Formula & Symmetry & System & measured & Theory & Remark & Calculated band gap E_g [eV] \\
\hline
Cd2MgSe2Te & Imm2 & - & - & TPSSh & - & 1.72 \\
HfNbCS & P-6m2 & - & - & WC & - & 0.00 \\
MnFeIr4Co2 & Pmmm & 2 + 2 superlattice & - & DFT-HSE06 & not the ground state & 0.00 \\
TaPd5 & C2/m & - & - & HISS & - & 0.00 \\
Na2SrSe2 & P-3m1 & - & - & SCAN0 & - & 4.30 \\
InAl2GaAsPSb2 & P1 & 2 + 2 superlattice & - & EV93 & - & 1.26 \\
Hf2CrZn & P4/mmm & - & - & DFT-r2SCAN & - & 0.00 \\
Cs2Cd2PBi & P4mm & - & - & DFT-HSE06 & - & 0.34 \\
Zn4S2SeTe & P-4m2 & - & - & MS0 & - & 1.43 \\
BSi2As & I-42d & - & - & PBE0-1/3 & - & 1.71 \\
Hf3Sn & Pm-3n & - & - & r²SCAN+D3(BJ)-ATM & - & 0.00 \\
Sc2Te3 & I4_1md & - & - & DD-PBE0 & - & 2.54 \\
Sc2NiRuGa2 & Pmma & 1 + 1 superlattice & - & DFT-HSE06 & - & 0.00 \\
Ta4ReWMnCr & Pmm2 & 1 + 1 superlattice & - & DFT-HSE06 & - & 0.00 \\
ordered Zr0.5Ti0.5O2 & Pmma & 2 + 2 superlattice & Zr0.5Ti0.5O2 (alloy, Pbcn): band gap 3.65 eV (diffuse reflectance at room temperature) & DFT-HSE06 & - & 3.42 \\
NaInAs & C2/m & - & - & PBE0 & - & 1.32 \\